Calculated properties

[r²SCAN+rVV10] monoclinic KNb(AsO4)2 in C2/m, #12: density = 3.74 g/cm³, energy above competing phases = 17 meV/atom, cohesive energy = 5.00 eV/atom
[r2SCAN meta-GGA] tetragonal FrAgAt2 in P4/nmm, #129: calculated band gap = 1.18 eV
[HSE06 hybrid DFT] orthorhombic SrCa2SnS4 in Pmn21, #31: calculated least direct gap = 1.00 eV
[r2SCAN meta-GGA] orthorhombic Rb3Ni2O4 in Cmcm, #63: volume = 17.5 Å³ per atom
[r²SCAN+rVV10] CuAuI2 in C2/m: formation energy = -0.10 eV per atom
[r2SCAN meta-GGA] triclinic CaCdSi2O4(OH)4 in P1, #1: magnetic moment = 0.00 μB per atom
[PBEsol+DMFT at 600 K with a fixed double counting, paramagnetic] Mn3Ni2Si in Fd-3m, double counting: fixed, kelvin: 600: paramagnet's gap by DMFT = 0.0 eV, paramagnet's largest lasting local moment along one axis by DMFT = 3.5 μB, largest instantaneous local moment along one axis by DMFT = 3.70 μB
[r²SCAN+rVV10] cubic Cs2NaSbF6 in Fm-3m, #225: volume = 18.2 Å³ per atom
[r2SCAN meta-GGA] orthorhombic iron palladium in Pmmm, #47: magnetic moment = 1.71 μB per atom; vs observed: FePd (alloy, Fm-3m): saturation moment per atom 1.685 μB (magnetic induction)
[HSE06 hybrid DFT] CaMnO3 in R-3c: narrowing of the HSE06 gap on aligning the spins = 0.87 eV, HSE06 gap with parallel spins = 1.62 eV
[r²SCAN+U] rhombohedral Mn2CrReO6 in R3, #146: density = 6.86 g/cm³
[r2SCAN meta-GGA] hexagonal NbMo2N2 in P63/mmc, #194, spin polarization neglected: shear modulus = 130 GPa, Young's modulus = 344 GPa
[r²SCAN+U] orthorhombic Mn2O3(OH) in Ima2, #46: largest atomic moment = 3.30 μB, magnetisation = 0.00 T, lead of parallel spins over the best other order = -16 meV per magnetic atom
[r2SCAN meta-GGA] monoclinic Na2CdO2 in Cc, #9: magnetic moment = 0.00 μB per atom
[r2SCAN meta-GGA] tetragonal BaSr2Ti2O7 in I4/mmm, #139: magnetic moment = 0.00 μB per atom
[r²SCAN+rVV10] orthorhombic USnTe4 in Imm2, #44 (remark: the magnetic order is undecided): largest atomic moment = 2.13 μB, magnetisation = 0.12 T, lead of parallel spins over the best other order = 0.0 meV per magnetic atom
[HSE06 under pressure (with r²SCAN+rVV10's cells and pressures)] orthorhombic Cs4CaCdSe4 in Pban, #50: least direct HSE06 gap's slope with the logarithm of the volume = -3.16 eV
[r²SCAN+D4] pilsenite (Bi4Te3) in R-3m: density = 8.03 g/cm³, energy above competing phases = 15 meV/atom, states at Fermi level = 0.01 per eV per atom; vs observed: density 8.45 g/cm³ (pilsenite)
[r²SCAN+rVV10] rhombohedral Cs2NaAu3Bi2 in R3m, #160: bulk modulus = 18 GPa
[DFT (PBE)] CsI in P63/mmc, no spin: volume = 74.8 Å³ per atom; vs observed: CsI (Pm-3m): volume 47.62 Å³/atom (diffraction)
[r2SCAN meta-GGA] tetragonal CoBeAl in I4mm, #107: formation energy = -0.32 eV per atom
[HSE06 hybrid DFT] orthorhombic LuAcS3 in Pnma, #62: calculated least direct gap = 1.49 eV
[r²SCAN+U] triclinic Li4Fe5(PO4)6 in P-1, #2: volume = 11.3 Å³ per atom
[r²SCAN+U] orthorhombic Ti2TcO6 in Imm2, #44: magnetic moment = 0.00 μB per atom
[r²SCAN+D4] orthorhombic bismuth oxysulphide in Pnnm, #58: formation energy = -1.10 eV per atom
[DFT (PBEsol)] Mn2CuBe6 in P-3m1: volume = 8.6 Å³ per atom
[r2SCAN meta-GGA] Al2ReO6 in P-31m: bulk modulus = 268 GPa
[r2SCAN meta-GGA] cubic GdRu3C in Pm-3m, #221: density = 10.98 g/cm³, cohesive energy = 6.28 eV/atom, states at Fermi level = 0.49 per eV per atom
[DFT (PBE)] tetragonal MnIr3Si in P4/nmm, #129: density = 15.29 g/cm³, energy above competing phases = 57 meV/atom, cohesive energy = 6.47 eV/atom, states at Fermi level = 0.61 per eV per atom
[r2SCAN meta-GGA] tetragonal GdMgPb in I4/mmm, #139: magnetic moment = 0.00 μB per atom
[r2SCAN meta-GGA] orthorhombic ScFeSi in Pnma, #62, spin polarization neglected: density = 4.93 g/cm³, cohesive energy = 4.97 eV/atom, states at Fermi level = 1.124 per eV per atom
[vdW-DF-cx] monoclinic Bi2ScS4Br in C2/m, #12: volume = 23.2 Å³ per atom